Crystal	Symmetry	Case	Theory	Calculated Eg [eV]	observed
Ni2PCl	P3m1	on the lattice of Mn2PCl	PBEsol	0.00	-
MgCoAsCl	P3m1	-	HSE06	0.00	-
MgZn5O6	R3	-	revTPSS	1.05	-
Ca2ZrSnO6	P4/mmm	-	HSE06@PBE	4.46	-
orthorhombic HfZrN2	No. 59	-	vdW-DF-C09	0.00	-
orthorhombic RuOS	No. 31	-	HSE06@PBE	2.79	-
hexagonal AlV	No. 187	biaxially strained by +0.75% in the (0001) plane	PBEsol	0.00	-
orthorhombic Mg3ZnS3Se	No. 25	-3% equibiaxial strain in (001), other strain components zero	PBEsol	2.70	-
alpha-Si3N4	P31c	-	SCAN	5.25	optical gap = 5.6 eV (powder, diffuse reflectance edge)
tetragonal CuBO2	No. 122	-	PBE	0.68	-
AlN (aluminium nitride)	-	under 5 GPa	HSE06	5.78	AlN (P63mc) at ambient pressure: band gap = 6.0 eV (direct)
monoclinic Mg3CdZn4O8	No. 6	biaxially strained by +3% in the (001) plane	PBE0@PBE	3.56	-
cubic Cd4Al6O12S	No. 217	ε_[111] = -1%, uniaxial	HSE06@PBE	4.23	-
MgO (magnesium monoxide)	-	-	LDA	4.63	band gap = 7.8 eV (magnesia)
VZrTiS6	-	sheet	HSE03	0.00	-
InSe (indium(II) selenide)	-	2D sheet, in-plane εxx = εyy = +1.2%	PBE	1.25	-
cubic ZnO (zinc monoxide)	No. 216	-	HSE06	2.38	band gap = 3.27 eV (zinc blende)
cubic perovskite SrCoO3	Pm-3m	-	SCAN	0.00	-
CsCl-type InLa	Pm-3m	-	PBEsol	0.00	-
trigonal InGa2P3	No. 156	biaxially strained by -2.4% in the (11-20) plane	rSCAN	1.22	-
GaSe	-	sheet	PBE0@PBE	3.48	-
cubic Na2TiCl6 (sodium hexachlorotitanate(IV))	No. 225	-	LDA	1.78	-
rhombohedral SrZrPt2Bi2	No. 160	biaxially strained by +2.25% in the (0001) plane	PBEsol	0.00	-
monoclinic Zr2Ti2NbN5	No. 12	biaxially strained by -2% in the (001) plane	LDA	0.00	-